crystal & symmetry & case & observed & functional & remark & result \\
\hline
Al2Zr5C3 & #12 & N_{C} center (site 1 of 2), 1 of 9 replaced & - & RPBE & - & density of states N(E) averaged over approximately EF ± 0.4 eV 0.328 states/eV per atom \\
γ-GaSe & R3m & - & band gap 2.0 eV & r2SCAN+D3(BJ) & - & computed bandgap energy 1.26 eV \\
L11 CuNi & #166 & (11-20) slab, t_film = 8.6 Å & - & PBEsol & - & surface energy per unit area 2.38 J m-2 \\
MoW2Nb2 & #8 & - & - & r²SCAN & - & density of states N(E) averaged over approximately EF ± 0.4 eV 0.533 states/eV per atom \\
Mg3ZnO4 & R-3m & (11-20) surface, 7.6 Å film & - & PBEsol & - & E_vac − E_CBM 3.44 eV \\
ZnCdMg2O4 & #8 & Ga_{Cd} center (site 2 of 2), 1 of 4 replaced & - & r²SCAN & doubtful & substitution energy E_sub -0.16 eV \\
FeNi3 & #139 & - & - & PBE & - & cell parameter a 3.541 Å; lattice constant c 7.080 Å; density 8.678 g/cm³; average distance from each atom to its closest neighbor 2.503 Å; separation of the closest pair of atoms 2.503 Å \\
GaInPAs & #160 & neutral V_{P} center, 28-atom supercell, referenced to the pure elements & - & PBE & - & energy of formation 2.39 eV \\
GaScN2 & #123 & - & - & PBEsol & - & cell parameter a 3.082 Å; lattice constant c 4.391 Å; density 5.682 g/cm³; average distance from each atom to its closest neighbor 2.179 Å; average distance between Ga and its 6 nearest neighbours 2.185 Å \\
MoW4N5 & #187 & neutral V_{N} center (site 3 of 3), 40 atoms per supercell & - & r²SCAN & - & density of states N(E) averaged over approximately EF ± 0.4 eV 0.466 states/eV per atom \\
In4PAs2Sb & #25 & neutral V_{In} center (next to 2 As and 2 P), 32-atom supercell, referenced to the pure elements & - & WC & doubtful: it includes the strain energy of another functional's geometry & energy of formation 3.35 eV \\
WMo2 & P-3m1 & (10-10) surface, 7.7 Å film & - & LDA & - & computed bandgap energy 0.00 eV \\